Computed values

Ca3AsSb [Pmm2, orthorhombic] (+2% biaxial strain in the (001) plane, other dimensions held) was studied in RPBE, where its calculated lowest direct band-gap energy E_dir equals 0.904 eV.
Within PBE+U, CdCoC2O6 [R-3, rhombohedral] is found to have a maximum local spin moment of 2.750 Bohr magnetons.
In4SbP3 [P-43m] (+0.8% biaxial strain in the (001) plane) was studied in GFN1-xTB (tight binding), where its volume equals 28.4 Å3/atom.
Mg5S2Se3 [I-4m2, tetragonal] was studied in GGA-PBE, where its polycrystalline shear modulus in the Voigt-Reuss-Hill approximation equals 17.56 GPa, its polycrystalline Young's modulus (Hill) equals 47.08 GPa, its elastic stiffness constant C11 equals 78.82 GPa, its elastic stiffness constant C12 equals 26.84 GPa and its elastic stiffness constant C13 equals 42.67 GPa.
Within PET-OMAD-S (machine-learned potential), Co4HfZrSi4 [C2/m, monoclinic] (+2% biaxial strain in the (100) plane) is found to have a volume of 13.4 Å3/atom.
Ba2SnPbO6 [Fm-3m, cubic] was studied in GGA-PBEsol, where its unit-cell parameter a equals 8.400 Å, its density equals 7.805 g/cc, its mean NN distance equals 2.246 Å, its minimum first-shell coordination distance d_min of O equals 2.054 Å and its longest O bond length in the first coordination shell equals 2.147 Å.
Within PET-OMat-S (machine-learned potential), TaNiSi2 [Pmm2, orthorhombic] is found to have a polycrystalline shear modulus in the Voigt-Reuss-Hill approximation of 49.02 GPa and a polycrystalline Young's modulus (Hill) of 133.7 GPa.
LuBi2N3 [Immm, orthorhombic] was studied in r²SCAN, where its calculated lowest direct band-gap energy E_dir equals 0.366 eV.
In5Al3N8 [C2/m, monoclinic] (C2/m order with 50% unlike pairs) was studied in HSE06@PBE, where its calculated lowest direct band-gap energy E_dir equals 2.344 eV.
InGaN2 [R3m, rhombohedral] was studied in GFN1-xTB (tight binding), where its volume equals 14.9 Å3/atom.
Within GFN1-xTB (tight binding), beta-trisilicon tetranitride (+1.5% biaxial strain in the (11-20) plane) is found to have a conduction-band effective mass of 1.34 m_e. Experimentally, Si3N4 (amorphous) has an electron mass of 0.5 m_e (film, approximate value).
H2ZnSO5 [P-1, triclinic] was studied in r²SCAN, where its unit-cell parameter a equals 5.092 Å, its lattice constant b equals 5.133 Å, its length of lattice vector c equals 7.488 Å, its density equals 3.407 g/cc, its mean NN distance equals 1.375 Å and its minimum first-shell coordination distance d_min of Zn equals 2.039 Å. In the lab, H2ZnSO5 (monoclinic, C2/c) shows a density of 3.2 g/cm³.
CoPt2Ni [Cmmm, orthorhombic] (-0.75% biaxial strain in the (100) plane) was studied in GGA-PBE (remark: not the ground state), where its magnetic moment equals 0.00 μB/atom.
Within GGA-PBE, niobium(III) nitride [I41md, tetragonal] (+2% biaxial strain in the (100) plane, other dimensions held) is found to have an energy difference ΔE with respect to the unstrained lattice of 19.96 meV/atom and an average in-plane normal stress (+ tensile, − compressive) of 14.25 GPa.
SiGe9 [Imm2, orthorhombic] was studied in GFN1-xTB (tight binding), where its incompressibility equals 69 GPa.
NaMnF4 [P21/c, monoclinic] (+3% biaxial strain in the (001) plane) was studied in PET-OMat-S (machine-learned potential), where its volume equals 14.1 Å3/atom. When unstrained NaMnF4 (P21/c) is measured, the volume is 12.78 Å³/atom (diffraction).